{"formula": "GaZn2Sc", "sg": "Pnma", "xc": "r²SCAN", "formation energy [eV/atom]": -0.4}
{"formula": "Al2Au2Zr", "sg": "P-3m1", "xc": "r²SCAN", "density [g/cm³]": 9.17, "energy above competing phases [meV/atom]": 138, "cohesive energy [eV/atom]": 4.40, "states at Fermi level [per eV per atom]": 0.58}
{"formula": "AlMn2CuTe4", "sg": "I-42m", "xc": "HSE06", "calculated least direct gap [eV]": 2.52, "calculated band gap with spin-orbit coupling [eV]": 2.29}
{"formula": "ZnV3", "sg": "Pm-3n", "xc": "r²SCAN", "largest atomic moment [μB]": 1.17, "magnetisation [T]": 0.00, "size of the spin polarisation at Fermi level [%]": 0.00, "lead of parallel spins over the best other order [meV per magnetic atom]": -17.5}
{"formula": "Al4Si3", "sg": "P-4m2", "xc": "r²SCAN", "volume [Å³/atom]": 19}
{"formula": "dichromium phosphide", "sg": "Pnnm", "xc": "r²SCAN", "volume [Å³/atom]": 13, "measured": "Cr2P (Imm2): volume = 12.10 Å³/atom (diffraction)"}
{"formula": "In4As2S3", "sg": "Cmc2_1", "xc": "r2SCAN+rVV10", "magnetic moment [μB/atom]": 0.0}
{"formula": "RuCrSbO7", "sg": "P1", "xc": "r2SCAN+U+rVV10", "remark": "the magnetic order is undecided", "magnetic moment [μB/atom]": 0.1}
{"formula": "rutile-type PdF2", "sg": "P42/mnm", "xc": "HSE06", "calculated least direct gap [eV]": 3.23}
{"formula": "CoBi3", "sg": "P-3", "case": "double counting: fixed, bands: r2scan, kelvin: 600", "xc": "r2SCAN+DMFT at 600 K with a fixed double counting, paramagnetic", "paramagnet's gap by DMFT [eV]": 0.0, "paramagnet's largest lasting local moment along one axis by DMFT [μB]": 0.59, "largest instantaneous local moment along one axis by DMFT [μB]": 1.55, "measured": "CoBi3 (Pnma): band gap = 0 eV (a metal, no gap)"}
{"formula": "IrFe3Ba2As4", "sg": "C222", "xc": "PBEsol", "magnetic moment [μB/atom]": 0.0}
{"formula": "La2Ge2VN5", "sg": "P-1", "xc": "r²SCAN", "formation energy [eV/atom]": -0.7}
{"formula": "Al6Ni4MgSiO16", "sg": "I-42d", "xc": "r²SCAN", "shear modulus [GPa]": 112, "Young's modulus [GPa]": 286}
{"formula": "Sc4Bi2Se9", "sg": "C2/m", "xc": "r2SCAN+rVV10", "volume [Å³/atom]": 26}
{"formula": "Cs3PrN2", "sg": "C2/m", "xc": "r²SCAN", "remark": "4f moments left out", "magnetic moment [μB/atom]": 0.0}
{"formula": "SnSbTe", "sg": "R-3m", "xc": "r2SCAN+rVV10", "shear modulus [GPa]": 18, "Young's modulus [GPa]": 44}
{"formula": "Zn3GeO5", "sg": "P-1", "xc": "r²SCAN", "calculated band gap [eV]": 2.4}
{"formula": "GeV2S4", "sg": "P-3m1", "xc": "HSE06", "calculated least direct gap [eV]": 1.83}
{"formula": "Sc3Ge", "sg": "Pbcm", "xc": "r²SCAN", "density [g/cm³]": 3.90, "cohesive energy [eV/atom]": 4.53, "states at Fermi level [per eV per atom]": 0.552}
{"formula": "Ti2FeRu", "sg": "Fm-3m", "xc": "r²SCAN", "magnetic moment [μB/atom]": 0.0}
{"formula": "Ru7Co", "sg": "P-6m2", "xc": "r²SCAN", "formation energy [eV/atom]": 0.1}
{"formula": "Au4LaCs", "sg": "P4/nbm", "xc": "r²SCAN", "formation energy [eV/atom]": -0.4}
{"formula": "SrY3Cu4O8", "sg": "R-3m", "case": "(10-11) surface", "xc": "r²SCAN", "surface energy [J/m2]": 0.7}
{"formula": "CdHgGeSiP4", "sg": "I-4", "xc": "HSE06", "calculated least direct gap [eV]": 1.78}